| Formula | Space group | Case | Theory | Remark | Result | measured |
|---|---|---|---|---|---|---|
| KZnSb | P63/mmc, No. 194 | - | PET-OMAD-S (machine-learned potential) | - | shear modulus (Hill average) 19.67 GPa; Young's modulus (Hill average) 47.63 GPa; elastic constant C11 88.35 GPa; elastic constant C12 25.66 GPa; elastic constant C13 6.78 GPa; elastic constant C33 30.94 GPa | - |
| MgCu2Ge | Fm-3m, No. 225 | on the lattice of LiCu2Ge | r²SCAN | - | mean distance to the nearest neighbour 2.525 Å; mean distance from the Mg site to its 8 nearest neighbours 2.525 Å | - |
| CsCl-type MgAu | - | - | r²SCAN | - | volume 18 Å³/atom | volume = 17.31 Å³/atom (diffraction) |
| magnesium telluride | Cmc21, No. 36 | - | GGA-PBEsol | - | bulk modulus 36 GPa | - |
| CaBe2P2 | P-3m1 | - | GGA-PBEsol | - | lowest optical phonon at the zone centre (negative if imaginary) 139.7 cm⁻¹; mean lattice thermal conductivity at 300 K 23.92 W/(m K); lattice thermal conductivity across the c axis at 300 K 27.62 W/(m K); lattice thermal conductivity along the c axis at 300 K 16.52 W/(m K); mean lattice thermal conductivity at 300 K with a single isotope of each element 24.60 W/(m K) | - |
| zinc-blende CdSe | F-43m | - | GGA-PBEsol | without LO-TO splitting | highest zone-center phonon 167 cm-1 | zone-centre TO phonon = 169 cm⁻¹ (zincblende, 300 K) |
| rutile ruthenia | - | +2.25% uniaxial strain along [110] | GFN1-xTB (tight binding) | - | volume 11 Å³/atom | unstrained RuO2 (P42/mnm): volume = 10.46 Å³/atom (diffraction) |
| rock-salt NaF | Fm-3m | - | PBE+D3(BJ) | - | volume 12 Å³/atom | volume = 12.49 Å³/atom (341 K, diffraction) |